First-principles data

compound  symmetry  case  functional  remark  result  experiment
Al2BiLaO6  R32, #155  -  DFT-r2SCAN  -  hole effective mass mh* harmonically averaged over directions 1.819 m_e  -
Sn2Cu2CeLa  P-3m1, #164  (11-20) in-plane biaxial strain of +3%  DFT-PBEsol  -  electronic density of states near the Fermi level (within about 0.2 eV) 1.438 states/eV per atom; electron spin polarization in an energy window around EF 76.22 %; largest on-site spin moment 0.769 μ_B  -
ScSbSTe2  Pm  -  DFT-PBEsol  -  hole effective mass mh* harmonically averaged over directions 0.619 m_e  -
RuTiSr2O6  P4/mmm, #123  -  PET-OMat-S (machine-learned potential)  -  cell volume per atom 12 Å³/atom  -
In2Cu2AgNi  P-6m2, #187  under 4.5 GPa  DFT-PBE  -  cell volume per atom 16 Å³/atom  -
PbFI  -  2D sheet  vdW-DF-cx  without LO-TO splitting  maximum zone-center phonon frequency (no LO-TO splitting) 335 cm-1  -
Cu2ZnSnSe4 (CZTSe)  I-42m, #121  under 2 GPa  PBE0  -  computed band-gap energy 1.3 eV  Cu2ZnSnSe4 (tetragonal (kesterite or stannite), I-4) at ambient pressure: band gap = 0.93 eV (300 K, spectroscopic ellipsometry)
YSeH  P-6m2, #187  ε_[11-20] = -2.4%, uniaxial  GW (G0W0 from PBE)  -  computed minimum direct energy gap 2.858 eV  -
ZrTiSi2  Pmn21  +0.5% biaxial strain in the (001) plane  PET-OMat-S (machine-learned potential)  -  cell volume per atom 16 Å³/atom  -
ordered Ge0.25Si0.75  Cm, #8  ε_[100] = +0.5%, uniaxial  DFT (LDA)  -  hole effective mass mh* harmonically averaged over directions 0.182 m_e  -
MoRe3S4Te4  R3m  -  SevenNet-l3i5 (machine-learned potential)  -  isotropic shear modulus μ (Hill approximation) 15.26 GPa; Hill Young's modulus EH 41.38 GPa; stiffness matrix element C11 72.72 GPa; stiffness matrix element C12 38.62 GPa; stiffness matrix element C13 36.83 GPa; stiffness matrix element C33 62.72 GPa  -
AlGa2PAs2  Cm, #8  (001) in-plane biaxial strain of -2%  DFT-PBEsol  -  distance from Ga to its farthest first-shell neighbor 2.440 Å; out-of-plane strain ε⊥ for the (001) orientation 1.554 %  -
B2 ZnTi  -  -  DFT-PBEsol  doubtful  compression modulus 134 GPa  -
SiGe  Pmma  -  DFT (LDA)  -  cell volume per atom 21 Å³/atom  -
WNbN2Cl2  Cm, #8  (100) in-plane biaxial strain of +1.2%  PBE+D3(BJ)  -  cell volume per atom 15 Å³/atom  -
Mg2BaSb2  P-3m1, #164  -  PBE+D3(BJ)  -  cell volume per atom 32 Å³/atom  volume = 31.92 Å³/atom (diffraction)
TiZrHf2Se8  P-42m, #111  -  DFT-PBEsol  without LO-TO splitting  maximum zone-center phonon frequency (no LO-TO splitting) 257 cm-1  -
Fe (iron)  Fm-3m, #225  -  DFT (LDA)  -  stiffness matrix element C44 282.5 GPa; polycrystalline Poisson's ratio ν (Hill average) 0.254; longitudinal acoustic velocity (polycrystalline average) 7.985 km/s; polycrystalline transverse sound velocity 4.588 km/s; Debye temperature from elastic constants 713.8 K  Fe (Im-3m): transverse speed of sound = 3.26 km/s (polycrystal), Debye temperature = 453 K (calorimetric, heat capacity Debye fit); Fe (bcc, Im-3m): Poisson's ratio = 0.293, longitudinal speed of sound = 5800 m/s
Sr2TiNbO6  P4/mmm  -  SevenNet-0 (machine-learned potential)  -  isotropic shear modulus μ (Hill approximation) 79.08 GPa; Hill Young's modulus EH 204.6 GPa; stiffness matrix element C11 302.5 GPa; stiffness matrix element C12 97.53 GPa; stiffness matrix element C13 99.55 GPa; stiffness matrix element C33 287.8 GPa  -
cubic cesium lead tribromide  Pm-3m, #221  -  SCAN  -  cell volume per atom 41 Å³/atom  volume = 40.45 Å³/atom (diffraction)
Rb2WI6  Fm-3m  -  DFT-PBE  -  electronic density of states near the Fermi level (within about 0.2 eV) 1.183 states/eV per atom; isotropic shear modulus μ (Hill approximation) 4.00 GPa; Hill Young's modulus EH 10.46 GPa; stiffness matrix element C11 12.35 GPa; stiffness matrix element C12 7.48 GPa; stiffness matrix element C44 5.58 GPa  -
WB4 (tungsten tetraboride)  Immm, #71  (001) in-plane biaxial strain of -1.5%  DFT-PBEsol  without LO-TO splitting  maximum zone-center phonon frequency (no LO-TO splitting) 876 cm-1  -
TaHfC  P3m1  -  DFT-PBEsol  -  computed band-gap energy 0.0 eV  -
ordered In0.5Ga0.5Sb  P3m1, #156  under 2 GPa  PET-OMat-S (machine-learned potential)  -  cell volume per atom 32 Å³/atom  -